Simulation summary

Crystal; Symmetry; System; Theory; Remark; Result; experimental value
Bi2In2Se5; P-3m1, trigonal; -; r2SCAN+rVV10; with spin-orbit coupling; energy above competing phases 64 meV/atom; -
La3BiO6; P2_1/c, monoclinic; -; r2SCAN; -; "density 5.71 g/cm³; energy above competing phases 127 meV/atom; cohesive energy 6.10 eV/atom"; -
Ga2Ge2O7; P2_1/c, monoclinic; -; r2SCAN; -; magnetic moment 0.00 μB per atom; -
AgBe2GaSe4; I-42m, tetragonal; (1 0 2)-oriented surface; r2SCAN; -; ionization energy 5.67 eV; -
BaBAsO5; P3_121, trigonal; -; r2SCAN; -; static dielectric constant 8.6; -
Sc4SeS5; Cm, monoclinic; -; HSE06; -; calculated least direct gap 2.26 eV; -
Er4Ni3Ir; Pmm2, orthorhombic; -; r2SCAN; -; "plasma energy in r2SCAN 3.80 eV; resistivity at 300 K of a square wire 8 nm wide in r2SCAN 31.3 μΩ cm; phonon-limited resistivity at 77 K by Ziman's formula 6.37 μΩ cm; Drude lifetime of the electrons at 300 K in r2SCAN 10.7 fs; rise of the phonon-limited resistivity with temperature at 300 K in r2SCAN 0.347 % per K; ratio of the highest to the lowest resistivity by direction in r2SCAN 2.75"; -
zinc-blende MgTe; -; (1 1 0)-oriented surface; r2SCAN; -; ionization energy 6.10 eV; -
Heusler Co2MnGa; Fm-3m; -; r2SCAN; -; formation energy -0.22 eV per atom; formation enthalpy -120 kJ/mol (powder, 298 K, high-temperature direct synthesis calorimetry)
AlB2-type MgB2; -; (10-13)-oriented surface; PBEsol; -; surface energy 1.97 J/m²; -
AgAlO2; Pna2_1, orthorhombic; gap: HSE06, wavelength: 589, thickness: 500; r2SCAN with independent particles and HSE06's gap; -; "spread of the onset of absorption between polarisations 0.20 eV; absorption coefficient at 589 nm 0.00 per μm; limiting solar efficiency of a film 500 nm thick 6.3 %; electronic permittivity by independent particles 3.54"; -
La2Si3O9; P6_3/m, hexagonal; -; PBE0; -; volume 14.8 Å³ per atom; -
Hf4PdCu; Cmmm, orthorhombic; (0 1 0)-oriented surface; r2SCAN; -; surface energy 1.84 J/m²; -
Sb2S3; Pnma, orthorhombic; -; HSE06+D3; -; magnetic moment 0.00 μB per atom; -
MnCo2Ga4; P4/mmm; -; r2SCAN; -; "share of sunlight that a flat surface absorbs 45 %; transmittance of daylight through a film 200 nm thick 0.00 %; plasmonic quality −ε1/ε2 at 555 nm 0.00; reflectance at 555 nm 55 %"; -
Ag8In; I4/mmm, tetragonal; (3 0 1)-oriented surface; r2SCAN; -; work function 4.45 eV; -